Calculated properties

Crystal  Space group  Method  V/N [Å3/atom]  experiment
fluorite-type YbF2  -  DFT-r2SCAN  14.2  -
KSn4S8  C2/m  r2SCAN+rVV10  28.2  -
La2Ga2Se  R-3m  r2SCAN+D4  25.7  -
K2Pb2Ti2O7  P-3  DFT-r2SCAN  18.8  -
Pb3(BO3)2  C2/m  DFT-r2SCAN  15.3  -
DyInO3  Pnma  r2SCAN+rVV10  12.8  -
HoAgS2  P4_32_12  r2SCANh  22.3  HoAgS2 (P21): volume = 21.78 Å³/atom (diffraction)
CaCo2Ge2  I4/mmm  DFT-r2SCAN  16.4  -
BaErAgS3  C2/m  r2SCANh  24.4  volume = 24.02 Å³/atom (diffraction)
MgHg4Te5  I-4  r2SCAN+rVV10  34.4  -
Th5Cu6  Cmmm  DFT-r2SCAN  21.8  -
CaSc2Te4  P2/m  r2SCAN+rVV10  31.1  -
ScMg2Cu  I4/mmm  DFT-r2SCAN  19.5  -
Ti4CrGe3  P-31m  DFT-r2SCAN  15.3  -
SrSc2S4  Pnma  r2SCAN+rVV10  21.5  volume = 21.44 Å³/atom (diffraction)
YIrSi  Pnma  DFT-r2SCAN  17.9  -